Calculated properties

We ran HSE06 on NaLaSiO4 [Pnma] and found that its computed minimum vertical gap between the valence and conduction bands is 6.07 eV and its computed band gap with SOC is 6.07 eV.
When the (001) surface of LaNd2Ir6 [Imma] (slab: large) is calculated with RPBE, the RPBE ΔE_ads(*N) is -0.85 eV, the RPBE ΔE_ads(*O) is -0.81 eV and the RPBE adsorption energy difference E_ads(N) − E_ads(O) is -0.04 eV.
We ran r2SCAN on Pd3Se8 (palladium selenide) [P21] and found that its atomic volume is 26 Å3/atom.
When barium hexathiodiphosphate(IV) [P21/c] is calculated with HSE06, the computed minimum vertical gap between the valence and conduction bands is 4.26 eV. In experiments on Ba2P2S6 (P21/c), the band gap is 4.3 eV (powder, 295 K, UV-vis diffuse reflectance).